[PBEsol] orthorhombic YSc5N6(010) [Cmmm], 6.8 Å thin film (remark: doubtful: the gap is so narrow that the bands may be crossed or inverted): calculated E_g (direct) = 0.140 eV
[PBEsol] monoclinic ordered Mg0.5Hg0.25Zn0.25Se(010) [Cm], 8.4 Å thin film: calculated E_g (direct) = 1.805 eV
[PBE0@PBE] orthorhombic Cs2Se3 [Cmc2_1]: calculated E_g (direct) = 2.329 eV
[HSE06@PBE] gallium antimonide, (10-10)-oriented film, thickness of about 11 Å, with substitution of the outermost Sb by P: calculated E_g (direct) = 0.916 eV
[PBEsol] orthorhombic CdHgZnTe3(010) [Imm2], 4.5 Å thin film: calculated E_g (direct) = 1.561 eV
[HSE06@PBE] tetragonal magnesium fluoride(110), 13.1 Å thin film: calculated E_g (direct) = 8.273 eV; vs measured: bulk MgF2 (P42/mnm): band gap 12.2 eV
[r2SCAN+D3(BJ)] δ-GaSe [P63mc], sheet, 2 layers: calculated E_g (direct) = 2.018 eV; vs measured: GaSe (P63mc): band gap 2.3 eV (film, 3 layers, 77 K, scanning tunnelling spectroscopy)
[HSE06@PBE] monoclinic ordered WS1.75Te0.25 [Cm], nanosheet, 1L nanosheet: calculated E_g (direct) = 2.342 eV